According to r2SCANh, Cs2Hg3S4 in Ibam has a lattice constant a of 6.321 Å, a lattice constant b of 11.760 Å and a lattice constant c of 14.540 Å. As measured, Cs2Hg3S4 (Ibam) has a = 6.278, b = 11.601, c = 14.431 Å (293 K, diffraction, on the paper's own axes). According to r2SCAN+rVV10, C15 Ir2Sc in Fd-3m has a lattice constant a of 7.338 Å. When it is measured, a = 7.348 Å (C15). At the LDA level, CuGeLa3Se7 in P63 shows a volume of 24.1 Å³ per atom. As measured, it has a volume of 25.46 Å³/atom (diffraction). According to HSE06, Ta2NiS5 (tantalum nickel sulfide) in Cmcm has a calculated least direct gap of 0.56 eV. Experiment gives it a band gap of 0.3 eV (single crystal, 15 K, electronic Raman scattering). At the PBEsol level, stibnite Sb2S3 in Pnma shows a volume of 23.7 Å³ per atom. Experimentally, it has a volume of 24.37 Å³/atom (diffraction). According to r2SCAN+D3, monoclinic lithium metazirconate has a lattice constant a of 5.302 Å, a lattice constant b of 9.010 Å, a lattice constant c of 5.351 Å and a cell angle β of 111.36 degrees. When Li2ZrO3 (C2/c) is measured, a = 5.422, b = 9.022, c = 5.419 Å (neutron powder diffraction, on the paper's own axes). At the r2SCAN level, KPb2Cl5 (potassium lead chloride) in P21/c (remark: it relaxed far from the starting structure) shows a lattice constant a of 8.863 Å, a lattice constant b of 7.992 Å, a lattice constant c of 12.565 Å and a cell angle β of 90.04 degrees. According to BLYP, perovskite potassium nickel trifluoride has a volume of 13.8 Å³ per atom. According to AM05, NbSe3 (niobium triselenide) in P21/m has a formation energy of -0.71 eV per atom. At the PBE level, Fe2GaMn in Fm-3m shows a volume of 11.5 Å³ per atom. According to LDA, δ-yttrium dihydride in Fm-3m has a formation energy of -0.89 eV per atom. In experiments on it, the formation enthalpy is -225 kJ/mol. At the HSE06+D3 level, greenockite (cadmium(II) sulfide) (remark: without LO-TO splitting) shows a highest zone-center phonon of 312 cm⁻¹. As measured, CdS (F-43m) has a highest zone-centre phonon of 246 cm⁻¹ (film, 4.1 nm, 100 K, in situ resonant Raman). According to HSE06, ordered In0.5Al0.5P in I-42d has a formation energy of -0.54 eV per atom. At the vdW-DF3-opt2 level, demicheleite-(I) (bismuth sulfide iodide) shows a volume of 30.4 Å³ per atom. Experiment gives it a volume of 29.62 Å³/atom (diffraction). According to r2SCAN0, Heusler GeMnRh2 has a spin moment of Rh of 0.53 μB and a spin moment of Mn of 4.16 μB. According to rVV10, Na2Mg(CO3)2 in R-3 has an elastic constant C33 of 105 GPa, an elastic constant C44 of 23.6 GPa and an elastic constant C66 of 64.9 GPa.